DFT results

PBE gives rhombohedral ordered Al0.5In0.5P0.5As0.5 (R3m, No. 160) (under biaxial strain of +1.6% in the (11-20) plane) a V/N of 25.5 A^3/atom.
PET-OMat-S (machine-learned potential) gives Ga6NP5 (C222) a V/N of 19.1 A^3/atom.
r2SCAN+D3(BJ) gives fluorite-type iridium dioxide a V/N of 9.8 A^3/atom. Experimentally, IrO2 (P42/mnm) has a volume of 10.68 Å³/atom (diffraction).
PBE+D3 predicts that Bi4AsTe4I (C2/m) (+2% biaxial strain in the (100) plane) has a V/N of 34.7 A^3/atom.
PBEsol gives orthorhombic ordered Al0.75Ga0.25Sb0.5As0.5 (Cmm2, No. 35) (under biaxial strain of +3.6% in the (001) plane) a V/N of 26.8 A^3/atom.
r2SCAN predicts that tetragonal LaLuN2 (P4/mmm, No. 123) has a V/N of 16.1 A^3/atom.
PBE gives Sr2RuNbO6 (P4/mmm) (+1% biaxial strain in the (001) plane) a V/N of 13.2 A^3/atom.
PBEsol gives hexagonal NaLi2Te3 (P-62m, No. 189) a V/N of 27.2 A^3/atom.
r2SCAN+rVV10 gives In8WSSe6 (P3m1) a V/N of 28.0 A^3/atom.
PBE predicts that orthorhombic ordered Sn0.75Si0.25O2 (Pmmm, No. 47) (under biaxial strain of -1% in the (010) plane) has a V/N of 11.3 A^3/atom.
r2SCAN+rVV10 gives hexagonal diamond Si (P63/mmc) a V/N of 20.0 A^3/atom. Experiment gives Si (Fd-3m) a volume of 20.02 Å³/atom (300 K, diffraction).
PET-OMat-S (machine-learned potential) predicts that Pb3SSe2 (Immm) has a V/N of 29.0 A^3/atom.
PBE+U gives Sr2NiIn2O6 (Cmce) a V/N of 14.9 A^3/atom.
PBEsol predicts that tetragonal RuCuAl2 (P4/mmm, No. 123) has a V/N of 13.1 A^3/atom.
SevenNet-l3i5 (machine-learned potential) gives bcc elemental iron a V/N of 11.5 A^3/atom. In the lab, it shows a volume of 11.64 Å³/atom (10 K, diffraction).
PBEsol predicts that tetragonal PtAu (P4/mmm, No. 123) has a V/N of 16.0 A^3/atom.
PBE+U predicts that rhombohedral Rb2Mn3GeF12 (R-3m, No. 166) has a V/N of 17.5 A^3/atom.
r2SCAN gives hexagonal ScAuGe (P6_3mc, No. 186) (under 15 GPa) a V/N of 16.8 A^3/atom. In experiments on ScAuGe (P63mc) at ambient pressure, the volume is 18.34 Å³/atom (diffraction).
PBEsol gives HfGeSi2O8 (Pm) (-1.5% biaxial strain in the (010) plane) a V/N of 9.2 A^3/atom.
PBEsol predicts that rhombohedral Hf2CH (R-3m, No. 166) has a V/N of 12.0 A^3/atom.
GFN1-xTB (tight binding) gives hexagonal ordered W0.25Mo0.75Se2 (P-6m2, No. 187) (remark: doubtful: it relaxed to a cell whose proportions differ from the given one's by over 8%) a V/N of 19.7 A^3/atom.
GFN1-xTB (tight binding) predicts that orthorhombic ordered Sn0.3Ge0.3Si0.4 (Imm2, No. 44) has a V/N of 25.6 A^3/atom.
PET-OMat-S (machine-learned potential) gives rhombohedral Ga3Al2N3Sb2 (R3m, No. 160) a V/N of 17.3 A^3/atom.
LAK gives TiAgAl2 (P4/mmm) a V/N of 16.5 A^3/atom.